Computed values

Crystal; Symmetry; System; Method; Remark; Result; experimental value
VAl₁₄; No. 136; (110) slab; r²SCAN; -; surface energy σ 1.01 J/m^2; -
Ca₃Th₃F₁₆; No. 150; -; r2SCAN+rVV10; -; "mass density 6.32 g/cm^3; energy relative to competing phases 85 meV/atom; E_coh 6.02 eV atom⁻¹"; -
ZnH(OH); No. 4; (001) slab; r2SCAN+rVV10; -; surface energy σ 0.57 J/m^2; -
NaTh₂O₂Te₂Cl; No. 139; -; r2SCAN+rVV10; -; "mass density 6.82 g/cm^3; energy relative to competing phases 57 meV/atom; E_coh 5.88 eV atom⁻¹"; -
Fe₄CoAs₃Se; No. 8; -; r²SCAN; -; E_form -0.09 eV atom⁻¹; -
Tm6Ni12Zn4C; Im-3m; no spin; r²SCAN; -; "mass density 10.05 g/cm^3; D(EF) 0.351 per eV per atom"; -
TbNiGe; No. 62; (101) slab; RPBE; on (101), next to Ni and Tb; E_ads(dissociated CH₄, adjacent fragments, RPBE) -0.24 eV; -
CaSc₂Te₄; No. 10; -; r2SCAN+rVV10; -; net magnetic moment μ 0.00 μ_B/atom; -
ZnGaPS; No. 31; -; r²SCAN; -; electronic contribution to the dielectric constant from r2SCAN 7.13; -
rosiaite-type PbSb₂O₆; -; -; HSE; -; "calculated smallest direct band-gap energy Eg,dir 3.73 eV; calculated E_gap with SO coupling 3.19 eV"; optical gap = 3.54 eV (taking the edge as indirect, at an unstated temperature, by diffuse reflectance, on a powder)
Li₃Zr₂Ir₄Te₁₂; No. 6; -; r2SCAN+rVV10; -; volume per atom 24.5 Å³/atom; -
Ca₃In₄Ga₂As₆; No. 12; -; HSE; -; "calculated smallest direct band-gap energy Eg,dir 0.29 eV; calculated E_gap with SO coupling 0.26 eV"; -
In₂P₂Se₃S₅; No. 3; -; HSE06+D3; -; E_form -0.41 eV atom⁻¹; -
TaPt₃; No. 59; (001) slab; r²SCAN; -; vacuum work function 5.21 eV; -
Pd2Te3Se; P63mc; -; r²SCAN; -; E_form -0.30 eV atom⁻¹; -
NiV₂O₆; No. 12; element: Li; r2SCAN+U; -; Li insertion capacity 198 mAh/g; -
WIr; No. 62; (100) slab; r²SCAN; -; vacuum work function 4.75 eV; -
Rh₂SbTe₃; No. 7; -; r²SCAN; -; "shear elastic modulus 62 GPa; elastic modulus (E) 155 GPa"; -
Sc3O4F; Pnma; -; HSE; -; calculated VBM–CBM gap 6.50 eV; -
Mg₄Ir₇Ge₆; No. 229; -; r²SCAN; -; "shear elastic modulus 84 GPa; elastic modulus (E) 217 GPa"; -
Tl₂SrTe₂; No. 164; -; the study of doping limits (r2SCAN+rVV10, against HSE06's band edges); -; "n-type Fermi-level pinning position below the conduction band edge 0.46 eV; p-type doping limit above the VBM -0.36 eV"; -
GaAlSeS₂; No. 158; -; HSE; -; calculated VBM–CBM gap 3.40 eV; -
Rh2O3(II)-type Ga₂O₃; -; -; r²SCAN; -; incompressibility 235 GPa; Ga2O3 (C2/m): bulk modulus = 182.6 GPa (single crystal, resonant ultrasound spectroscopy)
Ga₄Al₂O₉; No. 12; carriers: electrons; HSE; -; "HSE06 electron effective mass along the lightest direction 0.32 m₀; maximum eigenvalue of the electron effective mass tensor at the HSE06 level 0.82 m₀; assured HSE06 electron DOS effective mass 0.41 m₀; n-type Fermi surface complexity factor Nv*K* from HSE06 1; assured HSE06 conduction-band complexity factor 1; HSE06 minimum direct CB1–CB2 splitting near the CBM 0.82 eV"; -